Q: What does GW (G0W0 from r2SCAN) give for CaO4Rh2 (space group #62)?
A: The calculated band gap is 2.24 eV.

Task: estimate the r²SCAN result for LiMgSb (space group #216).
Answer: formation energy -0.44 eV per atom

Q: What does r²SCAN give for RbAgTa2O6 (space group R3m)?
A: The density is 8.45 g/cm³ and the cohesive energy is 6.18 eV/atom.

Task: estimate the r2SCAN+rVV10 with independent particles and HSE06's gap, at 589 nm result for LiTcO2F4 (space group P-421m).
Answer: birefringence at 589 nm, if that lies below the direct gap 0.036 and refractive index at 589 nm, if that lies below the direct gap 1.98

Q: What does r²SCAN give for NaNi2P2Y (space group #194)?
A: The formation energy is -0.89 eV per atom.

Experimentally, Li3NbS4 (rock salt) has a density of 2.92 g/cm³ (powder, mechanochemically prepared, may contain amorphous phase, gas pycnometry).
Q: What does r2SCAN+rVV10 give for Li3NbS4 (space group Pm-3m)?
A: The density is 3.26 g/cm³, the cohesive energy is 4.10 eV/atom and the states at Fermi level is 0.515 per eV per atom.

Q: What does r2SCAN+rVV10 give for AuH2K2 (space group #139)?
A: The volume is 27.0 Å³ per atom.

Task: estimate the PBEsol result for distorted rutile MoO2 (wavelength: 633, thickness: 10).
Answer: chroma C* 19, share of sunlight that a flat surface absorbs 56 %, transmittance of daylight through a film 10 nm thick 68 %, width of the hyperbolic range of photon energy 0.00 eV, contrast of the reflectance between polarisations at 633 nm 23 points and redness a* less yellowness b* 7

Q: What does phonons at Γ and the response to a field (r2SCAN+rVV10) give for AgNa2Sb (space group #63)?
A: The static permittivity, as AMSET was given it is 15.8 and the polar phonon's effective energy is 19 meV.

Task: estimate the Boltzmann equation in PET-MAD, on a structure that the potential relaxed and DFT didn't result for O4RhTa (space group #109) (temperature: 300).
Answer: mean lattice thermal conductivity at 300 K by the Boltzmann equation in a learned potential 15.44 W/(m K), lattice thermal conductivity in its best direction at 300 K by the Boltzmann equation in a learned potential 17.53 W/(m K), lattice thermal conductivity in its worst direction at 300 K by the Boltzmann equation in a learned potential 14.4 W/(m K), ratio of the best direction's lattice thermal conductivity to the worst's at 300 K by the Boltzmann equation in a learned potential 1.22, mean lattice thermal conductivity with one isotope of each element at 300 K by the Boltzmann equation in a learned potential 15.46 W/(m K) and mean width of the phonons, as a share of their frequency, at 300 K by the Boltzmann equation in a learned potential 1.0 %

Q: What does HSE06 give for Sr2RuH6 (space group Fm-3m)?
A: The calculated least direct gap is 3.71 eV.

Task: estimate the HSE06 result for AsBaK (space group #216).
Answer: calculated band gap 1.58 eV

Q: What does r²SCAN give for Be2ScTc (space group #225)?
A: The volume is 12.8 Å³ per atom.

Task: estimate the r2SCAN+rVV10 result for BrF2Y (space group #166).
Answer: formation energy -3.74 eV per atom

Q: What does PBE give for Ba2AuBi2 (space group Imm2)?
A: The volume is 38.5 Å³ per atom.

When P2Pd2Sr (I4/mmm) is measured, the volume is 17.48 Å³/atom (diffraction).
Q: What does r²SCAN give for P2Pd2Sr (space group #139)?
A: The volume is 17.6 Å³ per atom.

Task: estimate the r²SCAN result for AlNb2Pt (space group #225).
Answer: share of sunlight that a flat surface absorbs 41 %, plasmonic quality −ε1/ε2 at 633 nm 0.00, reflectance at 633 nm 53 % and transmittance of daylight through a film 10 nm thick 23 %

Q: What does r²SCAN give for NaInTeSe (space group I212121)?
A: The density is 4.22 g/cm³, the energy above competing phases is 6 meV/atom and the cohesive energy is 2.94 eV/atom.

Task: estimate the r²SCAN result for Ca3NNi (space group #63).
Answer: net magnetic moment 0.00 μB per atom

In experiments on O8UV2 (Pnma), the volume is 15.90 Å³/atom (diffraction).
Q: What does r2SCAN+rVV10 give for O8UV2 (space group #62)?
A: The volume is 14.7 Å³ per atom.

Task: estimate the isotropic Eliashberg theory in PBEsol result for LaCl (space group P63/mmc).
Answer: superconducting temperature by isotropic Eliashberg theory 0.0 K

Q: What does HSE06 give for Cd5O7Rb4 (space group #15)?
A: The calculated band gap is 2.02 eV.

Task: estimate the r²SCAN result for CaMg2Pd (space group #63).
Answer: volume 23.1 Å³ per atom

Task: estimate the r²SCAN result for Ca5Ga3 (space group #140).
Answer: share of sunlight that a flat surface absorbs 43 %, plasmonic quality −ε1/ε2 at 633 nm 0.14, reflectance at 633 nm 54 %, transmittance of daylight through a film 10 nm thick 29 %, contrast of the reflectance between polarisations at 633 nm 0 points and ratio of the second-greatest to the greatest of the three principal plasma energies 0.85

Task: estimate the r²SCAN result for Pd2GaAl (space group Fm-3m).
Answer: formation energy -0.72 eV per atom

Task: estimate the r2SCAN+rVV10 with independent particles and HSE06's gap, at long wavelengths result for In4Te3 (space group #58).
Answer: long-wave birefringence by independent particles 0.401 and long-wave refractive index by independent particles 4.04

Task: estimate the r²SCAN result for AuC16HgK3 (space group #187).
Answer: ratio of the second-greatest to the greatest of the three principal plasma energies 1 and redness a* less yellowness b* 1

In experiments on Cl6HfTe4 (P-1), the volume is 30.88 Å³/atom (diffraction).
Q: What does r2SCAN+D4 give for Cl6HfTe4 (space group #2)?
A: The volume is 31.3 Å³ per atom.

Task: estimate the r²SCAN result for BaCaP2Zn (space group #36).
Answer: electronic permittivity behind the polarons 8.81 and static permittivity behind the polarons 17.4

Task: estimate the Boltzmann equation in PET-MAD, on a structure that the potential relaxed and DFT didn't result for Ba2ZnTeO6 (space group C2/m) (temperature: 300).
Answer: mean lattice thermal conductivity at 300 K by the Boltzmann equation in a learned potential 1.15 W/(m K), lattice thermal conductivity in its best direction at 300 K by the Boltzmann equation in a learned potential 1.33 W/(m K), lattice thermal conductivity in its worst direction at 300 K by the Boltzmann equation in a learned potential 0.86 W/(m K), ratio of the best direction's lattice thermal conductivity to the worst's at 300 K by the Boltzmann equation in a learned potential 1.56, mean lattice thermal conductivity with one isotope of each element at 300 K by the Boltzmann equation in a learned potential 1.15 W/(m K) and mean width of the phonons, as a share of their frequency, at 300 K by the Boltzmann equation in a learned potential 7.2 %

Task: estimate the derived from HSE06 and from r2SCAN's bands fitted to HSE06's (with spin-orbit coupling) result for Al4Ga2O9 (space group #165) (temperature: 300, bands: hse06, carriers: holes, doping: 19).
Answer: calculated band gap with spin-orbit coupling 6.57 eV

Task: estimate the r2SCAN+rVV10 result for BeSiF6 (space group R-3).
Answer: density 3.51 g/cm³, energy above competing phases 72 meV/atom and cohesive energy 5.13 eV/atom